Al₃NPSb (Cm, monoclinic) by DFT-PBEsol => atomic volume 18.4 A^3/atom
CuGaO2 (R3m), -0.5% uniaxial strain along [1-100] by DFT-PBEsol => mean strain normal to the load axis 0.224 %
VSiC₂ (P3m1, trigonal) by DFT (r2SCAN) => heat of formation -0.16 eV per atom
caesium auride (Pm3̄m, cubic), on the lattice of RbAu by LAK (remark: without LO-TO splitting) => top zone-centre optical mode 73 cm-1
Li2BiSbO6 (P4/m), at 12 GPa by HSEsol => calculated lowest direct band-gap energy E_dir 1.951 eV
GeCO4 (F-43m) by DFT-PBEsol (remark: without LO-TO splitting) => top zone-centre optical mode 1244 cm-1
InAl2P3 (I-4m2) by PBE0@PBE => calculated lowest direct band-gap energy E_dir 3.173 eV
tantalum chromium nitride TaCr₅N₆ (P6̄m2, hexagonal) by DFT-PBEsol => D(E) averaged from about 0.4 eV below to about 0.4 eV above E_F 0.654 states/eV per atom
ordered In₀.₅Ga₀.₅Sb (P3m1, trigonal), +1% uniaxial strain along [11-20] by DFT-PBEsol => strain energy E_s 0.596 meV/atom, uniaxial stress (+ tensile, − compressive) 0.650 GPa
zirconium rhodium aluminum antimonide Zr₂Rh₄AlSb (R3̄m, rhombohedral), +1% biaxial strain in the (0001) plane by DFT (r2SCAN) => atomic volume 16.7 A^3/atom
ordered LiTa₀.₅Nb₀.₅O₃ (C2, monoclinic), +1% biaxial strain in the (100) plane by SevenNet-0 (machine-learned potential) => strain energy E_s 0.900 meV/atom, half-trace of the in-plane stress tensor (compression negative) 1.141 GPa
L10 NiFe (P4/mmm), started as Cmmm by PET-OMat-S (machine-learned potential) => atomic volume 11.2 A^3/atom; vs measured: volume 11.49 Å³/atom (diffraction)
intermetallic Ag₂CuAl (P3m1, trigonal), at 2.5 GPa by DFT (r2SCAN) => atomic volume 15.0 A^3/atom
MgGeN2 (P3m1) by DFT (r2SCAN) => calculated E_g 0.64 eV; vs measured: MgGeN2 (Pna21): band gap 4.28 eV (film, optical transmittance)
lanthanum barium niobium oxide LaBa₂NbO₆ (P4/mmm, tetragonal) by DFT (r2SCAN) => atomic volume 16.7 A^3/atom; vs measured: LaBa2NbO6 (C2/m): volume 16.10 Å³/atom (diffraction)
calcium chromium oxide CaCrO₃ (Pm3̄m, cubic), at 2.5 GPa by DFT-PBE => atomic volume 10.8 A^3/atom